DFT results

formula; space group; system; theory; calculated direct band gap [eV]; expt.
tetragonal strontium titanium oxide; I4/mcm; -; HSE06+D3(BJ)-ATM; 3.475; band gap 3.2 eV (single crystal, 4.2 K, spectroscopic ellipsometry)
rutile magnesium fluoride; P4₂/mnm; +1% biaxial strain in the (001) plane, other dimensions held; GW (G0W0 from PBE); 11.24; unstrained MgF2 (P42/mnm): band gap 12.2 eV
InPS₄; I-4; -; DFT-LDA; 2.342; band gap 3.44 eV
Ga₄AlN₅; R3m; -; r2SCAN+rVV10; 2.249; Al0.2Ga0.8N (alloy, wurtzite, P63mc): band gap 3.88 eV (film, 295 K, optical transmission)
kochkarite (PbBi₄Te₇); -; +1.6% uniaxial strain along [11-20]; PBE+D3(BJ); 0.297; unstrained PbBi4Te7 (P-3m1): band gap 0.2 eV
InGa3Al2P6; P-4m2; -; GW (G0W0 from PBE); 2.018; -
SnGe₂Si₃N₈; C2/m; +3.6% uniaxial strain along [100]; WC; 0.948; -
hawleyite (cadmium(II) sulfide); -; +1.5% biaxial strain in the (111) plane, other dimensions held; GW (G0W0 from PBE); 1.809; unstrained CdS (zincblende, F-43m): band gap 2.53 eV (300 K, direct)
Cd3HgTe4; Pm; -; HSE06@PBE; 1.069; Cd0.75Hg0.25Te (alloy, F-43m): optical gap 1.03 eV (film, electrodeposited, annealed at 300 C, optical absorption)
SnSiC₂; P-4m2; +1% biaxial strain in the (100) plane, other dimensions held; WC; 1.918; -
MoW3Se6Te2; -; sheet; DFT (PBE); 1.391; -
ScGaN₂; R-3m; -; GW (G0W0 from PBE); 3.707; -
defect chalcopyrite CdGa2Se4; I-4; -; SCAN; 1.820; smallest direct gap 2.41 eV (direct, optical absorption)
NaBiHf₂O₆; Fm-3m; -; HSE03; 1.955; -
In₂GaAlO₆; Cm; -; r2SCAN meta-GGA; 2.395; -
4H-germanium carbide; -; started as P63mc; HSE06@PBE; 4.171; -